Calculated properties

Sr3GeSe3S in R3m by r2SCAN+rVV10 → average volume per atom 28.7 Å³ per atom
CsInO in R3m, No. 160 by r2SCAN+rVV10 → net magnetic moment μ 0.00 Bohr magnetons per atom
LiAgI2 in Pna21, No. 33 by r2SCAN+rVV10 → average volume per atom 33.2 Å³ per atom
PbSnF4 in Pmmn by r2SCAN+rVV10 → crystal density 6.39 g/cm^3, decomposition energy ΔE_d (compound minus competing phases) 52 meV per atom, cohesive energy (E_coh) 4.16 eV/atom [experiment: PbSnF4 (tetragonal, P4/nmm): density = 6.57 g/cm³ (X-ray density)]
MgAuIn in Pnma, No. 62 by r2SCAN, from the optical spectrum → Drude plasma frequency 5.76 eV
KLaGeS4 in P21 by at 0 K, r2SCAN → max. clamped EO coefficient r_ij 2.27 pm/V, constant-strain EO figure of merit n³r in the most favorable direction 22.8 pm/V, maximum clamped n³r/ε (ε along the applied field) 1.78 pm/V
CsRh2Si2 in I4/mmm, No. 139 by r2SCAN+rVV10 → average volume per atom 23.8 Å³ per atom
Ca3SbH(BH4)2 in P21, No. 4, no spin by DFT (r2SCAN) → average volume per atom 13.3 Å³ per atom
ZrCoP in Pnma by DFT (r2SCAN) → transport spin polarisation P_t (negative for minority spin) 0.0 %, min. plasma freq. over all directions 0.81 eV, largest principal plasma frequency 1.16 eV, ρ_0λ 123.8 10⁻¹⁶ Ω m², ρλ along the best axis 91.7 10⁻¹⁶ Ω m², highest ρλ among the transport axes 181.8 10⁻¹⁶ Ω m²
Ti2PTe2 in R-3m, No. 166 by DFT (r2SCAN) → net magnetic moment μ 0.00 Bohr magnetons per atom
CaSc2O4 in Fd-3m, No. 227 by DFT (r2SCAN) → electron DOS mass 1.47 m_0, lightest principal electron mass 0.93 m_0, electron effective mass in the heaviest direction 0.93 m_0, vertical energy gap from the conduction band edge to the next band up 0.00 eV, DOS effective mass m_d* for holes 7.61 m_0, lowest hole effective mass in any crystal direction 1.88 m_0
ScOF in R-3m by DFT (r2SCAN) → average volume per atom 10.8 Å³ per atom [experiment: ScOF (P21/c): volume = 11.46 Å³/atom (diffraction)]
KCuTe2 in P4/nmm, No. 129 by DFT (r2SCAN) → reflectance contrast between polarisations at 555 nm 38 points
ScHfN2 in R-3m, No. 166 by DFT (PBEsol) → crystal density 9.28 g/cm^3, density of states at the Fermi energy 0.22 per eV per atom
PbBiVO5 in P-1, No. 2 by DFT (r2SCAN) → calculated electronic band gap 3.12 eV
Ca2(CN2)F2 in C2/m, No. 12 by hybrid DFT (HSE06) → calculated min. direct gap 5.49 eV, crystal density 2.30 g/cm^3, decomposition energy ΔE_d (compound minus competing phases) 61 meV per atom